Calculated properties

r2SCAN+rVV10 run on K7O2Cl3 (I4/mmm, #139) finished: V/N = 27.6 Å³/atom
r2SCAN meta-GGA run on TaCr (Pm-3m, #221) finished: V/N = 14.9 Å³/atom
HSE06+D3 run on Cs2Ag2ZrTe4 (C222, #21) finished: V/N = 34.3 Å³/atom [experiment: volume = 35.74 Å³/atom (diffraction)]
r2SCAN meta-GGA run on HfTa5Mo6 (Immm, #71) finished: V/N = 16.9 Å³/atom
r2SCAN meta-GGA run on ThNi2H6 (P6/mmm, #191) finished: V/N = 8.0 Å³/atom
r2SCAN meta-GGA run on Ti2PbC MAX phase finished: V/N = 15.6 Å³/atom
r2SCAN+U run on MnSnO4 (Cmmm, #65) finished: V/N = 10.7 Å³/atom
r2SCAN meta-GGA run on KZnSb (P-6m2, #187) finished: V/N = 31.5 Å³/atom [experiment: KZnSb (P63/mmc): volume = 31.24 Å³/atom (diffraction)]
r2SCAN meta-GGA run on TiGe (Pnma, #62) finished: V/N = 16.0 Å³/atom
r2SCAN+U+rVV10 run on A-site-ordered perovskite NdCu3Fe4O12 finished: V/N = 10.1 Å³/atom [experiment: volume = 10.06 Å³/atom (100 K, diffraction)]
r2SCAN meta-GGA run on Sc3CuSi3 (C2/m) finished: V/N = 17.0 Å³/atom
r2SCAN meta-GGA run on Ba3Al2N4 (Pnna, #52) finished: V/N = 17.7 Å³/atom
r2SCAN+rVV10 run on CuGaSeS (I212121) finished: V/N = 19.9 Å³/atom
r2SCAN meta-GGA run on phospham (P212121, #19) finished: V/N = 9.7 Å³/atom
r2SCAN meta-GGA run on Fe5Co2 (R-3m, #166) finished: V/N = 11.5 Å³/atom
r2SCAN meta-GGA run on CsInH4 (I41/amd) finished: V/N = 20.8 Å³/atom
r2SCAN meta-GGA run on HfWO4 (Cmmm, #65) finished: V/N = 12.1 Å³/atom
r2SCAN meta-GGA run on YSc3O6 (P21/m, #11) finished: V/N = 11.5 Å³/atom
r2SCAN meta-GGA run on Ca5Ac2 (I4/mmm, #139) finished: V/N = 44.1 Å³/atom
r2SCAN meta-GGA run on Ti3Fe2Be (P4/mmm) finished: V/N = 12.6 Å³/atom
r2SCAN meta-GGA run on Os2Al3 (I4/mmm, #139) finished: V/N = 13.7 Å³/atom
HSE06 hybrid DFT run on HfZr2N4 (Cmcm, #63) finished: V/N = 12.0 Å³/atom
r2SCAN+rVV10 run on ScSbS4 (P-1, #2) finished: V/N = 24.1 Å³/atom
r2SCAN meta-GGA run on AgAsO2 (P21, #4) finished: V/N = 14.8 Å³/atom
r2SCAN meta-GGA run on LaAu2Si2 (I4/mmm, #139) finished: V/N = 19.6 Å³/atom [experiment: volume = 19.15 Å³/atom (diffraction)]
r2SCAN meta-GGA run on Y3NiAlTe7 (P63, #173) finished: V/N = 29.4 Å³/atom
r2SCAN+rVV10 run on MgS (F-43m) finished: V/N = 22.5 Å³/atom [experiment: MgS (Fm-3m): volume = 17.61 Å³/atom (diffraction)]
r2SCAN meta-GGA run on CaZn3Pt4O12 (Im-3, #204) finished: V/N = 10.8 Å³/atom
r2SCAN meta-GGA run on Nb2BS (P63/mmc) finished: V/N = 14.2 Å³/atom
r2SCAN meta-GGA run on BiMgO3 (R3, #146) finished: V/N = 12.6 Å³/atom
r2SCAN meta-GGA run on Sc3CdN (Pm-3m, #221) finished: V/N = 17.7 Å³/atom
r2SCAN meta-GGA run on LaTi6O12 (C2/m, #12) finished: V/N = 11.5 Å³/atom